DFT results

Q: What does hybrid DFT (HSE06) give for CaRuPb2O6 in R3 (R3 order with 71% unlike pairs) (remark: doubtful: it includes the strain energy of another functional's geometry)?
A: The total energy with respect to the R-3 configuration with 57% unlike-atom pairs is 39.16 meV per atom.

Q: What does mBJ give for SnRb2H5F in I4mm, tetragonal (+2.25% uniaxial strain along [100])?
A: The strong optical absorption onset E_onset at 10 μm⁻¹ is 6.907 eV, the reflectance at 589 nm is 4.020 %, the 589 nm refractive index is 1.502, the optical constant k at λ = 589 nm is 0.000, the 193 nm refractive index is 1.809 and the optical constant k at λ = 193 nm is 0.036.

Task: estimate the DFT (PBEsol) result for Sn3Ag3Y3SrBa2 in Imm2, orthorhombic (+2% biaxial strain in the (100) plane).
Answer: density of states within about 0.4 eV of the Fermi energy 0.587 states/eV per atom, energy relative to the unstrained structure 4.522 meV per atom and mean in-plane normal stress in the tension-positive convention 1.277 GPa

When unstrained NbAu2 (P6/mmm) is measured, the volume is 16.69 Å³/atom (diffraction).
Task: estimate the PET-OMAD-S (machine-learned potential) result for NbAu2 in P6/mmm (+1% biaxial strain in the (0001) plane).
Answer: atomic volume 17.0 Å^3/atom

Task: estimate the DFT (r2SCAN) result for Ti4Sn3SrO12 in Amm2, orthorhombic (at 12 GPa).
Answer: m_h* (harmonic average over directions) 0.573 m₀

Task: estimate the GW (G0W0 from r²SCAN) result for BaAl2TiO6 in R32.
Answer: calculated E_g 3.32 eV

Task: estimate the DFT-LDA result for MoSrBa2O6 in Fm-3m, cubic.
Answer: bulk elastic modulus 125 GPa

Task: estimate the DFT (PBEsol) result for AlTa2V3 in P4/mmm, tetragonal (on the lattice of V3W2Al).
Answer: elastic stiffness c33 327.8 GPa, elastic stiffness c44 62.61 GPa, Poisson's ratio from the Hill-averaged bulk and shear moduli 0.353, longitudinal sound speed in the polycrystalline material 5.460 km s⁻¹, transverse acoustic velocity v_T in polycrystalline form 2.600 km s⁻¹ and Debye temperature from elastic wave velocities 359.8 K